First-principles data

DFT-PBE run on Heusler Co2MnGa [Fm-3m], (110) surface, 4.0 Å film finished: specific surface energy = 1.99 J m⁻²
PET-OMAD-S (machine-learned potential) run on Zn2SSe [Cm], (010) surface, 3.9 Å film finished: specific surface energy = 0.36 J m⁻²
DFT (LDA) run on 4H-CdI₂, freestanding sheet, 2 layers finished: average electron effective mass = 0.41 m_e
DFT-r2SCAN run on Ni, (0001) film, about 12 Å thick, with Au for the outermost Ni finished: work function Φ = 4.97 eV
PET-OMAD-S (machine-learned potential) run on HgZnS₂ [P3m1], neutral V_Hg, 36-atom cell, from the pure elements finished: E_f = 2.28 eV
DFT-PBEsol run on HfNbC2 [P4/mmm], neutral Nb-on-Hf antisite, 32-atom cell finished: density of states within about 0.4 eV of the Fermi energy = 0.287 states/eV per atom
SevenNet-l3i5 (machine-learned potential) run on InGaAl2N4 [P3m1], (11-20) surface, 4.9 Å film finished: specific surface energy = 1.59 J m⁻²
DFT-PBE run on Mg₂SnO₄ (100) [Pbam], 5.2 Å film finished: specific surface energy = 1.41 J m⁻²
DFT-r2SCAN run on Si₃Ge₂Sn [P3m1], neutral Hᵢ, 24-atom cell, from the pure elements (remark: doubtful: it includes the strain energy of another functional's geometry) finished: E_f = 1.48 eV
DFT-PBEsol run on BaMg2Tl [Fm-3m], Sn substituting for Tl, 1 in 8 finished: density of states within about 0.4 eV of the Fermi energy = 0.423 states/eV per atom
DFT-PBEsol run on InGaZnO₄ [R3m], neutral Hᵢ, 28-atom cell, from the pure elements finished: E_f = 0.94 eV
DFT-PBEsol run on SrPdPtAs₂ (110) [P4/nmm], 6.6 Å film finished: work function Φ = 4.02 eV
PBE+D3(BJ) run on CdZnSSe [P3m1], Sb_Se (next to 1 Cd and 3 Zn), 1 in 8 (remark: doubtful: the moment doesn't fit the electron count, so bands are partly filled on this k-mesh) finished: calculated largest energy gap near the Fermi level = 0.501 eV, calculated energy separation between the highest filled and lowest empty states = 0.000 eV; vs expt.: Cd0.5Zn0.5S0.5Se0.5 (wurtzite, P63mc): band gap = 2.45 eV (film, 300 K, optical transmission)
DFT-r2SCAN run on Al₅BN₆ [R3], neutral Bᵢ, 48-atom cell (remark: doubtful) finished: calculated largest energy gap near the Fermi level = 1.708 eV
PET-OMat-S (machine-learned potential) run on Pt₈SiGe₃ [I4/mmm] finished: G_H = 55.69 GPa, Young's modulus (Voigt–Reuss–Hill average) = 151.4 GPa, stiffness matrix element C11 = 335.8 GPa, stiffness matrix element C12 = 98.03 GPa, stiffness matrix element C13 = 135.9 GPa, stiffness matrix element C33 = 222.6 GPa
r2SCAN+rVV10 run on HfTiS₆ [Pm], freestanding sheet, 2 layers (remark: doubtful) finished: electron affinity (EA) = 5.56 eV